According to HSEsol, SnCaLa2O6 (R-3, rhombohedral) (on the lattice of La2PbSnO6) has a calculated Eg (direct) of 5.258 eV.
At the r2SCAN+D3(BJ)-ATM level, Zn3HgSeTe3 (Pmm2, orthorhombic) (+2.25% shear strain between [100] and [010]) shows a calculated Eg (direct) of 0.859 eV.
Experimentally, In0.25Ga0.75As (alloy, F-43m) has a band gap of 1.18 eV (film, strained on GaAs, optical measurement). According to GW (G0W0 from HSE06), luzonite-type Ga3InAs4 has a calculated Eg (direct) of 1.167 eV.
At the r2SCAN+D3(BJ)-ATM level, AgY2P2O (C2/m, monoclinic) (remark: doubtful: the gap is so narrow that the bands may be crossed or inverted) shows a calculated Eg (direct) of 0.143 eV.
In experiments on ZnTe (P63mc), the band gap is 2.3 eV (nanostructure, micro-photoluminescence of single nanowires at room temperature). According to WC, wurtzite zinc telluride has a calculated Eg (direct) of 1.123 eV.
According to HSE06+D3(BJ), arsenic(III) fluoride (Pna21, orthorhombic) (at 4.5 GPa) has a calculated Eg (direct) of 6.623 eV.
At the DFT-r2SCAN level, InGaS2 (P3m1) shows a calculated Eg (direct) of 1.488 eV.
At the DFT-r2SCAN level, BiAlScLiO6 (R3, rhombohedral) shows a calculated Eg (direct) of 1.849 eV.
At the WC level, Pt3MgO6 (Cmmm, orthorhombic) shows a calculated Eg (direct) of 0.319 eV.
According to DFT-HSE06, K3GeSe3 (C2/m, monoclinic) (-3.6% biaxial strain in the (010) plane) has a calculated Eg (direct) of 2.951 eV.
At the DFT-PBEsol level, chalcopyrite CuBSe2 (+1% biaxial strain in the (001) plane) shows a calculated Eg (direct) of 1.267 eV.
According to vdW-DF-cx, rubidium auride (Fm-3m, cubic) has a calculated Eg (direct) of 2.179 eV.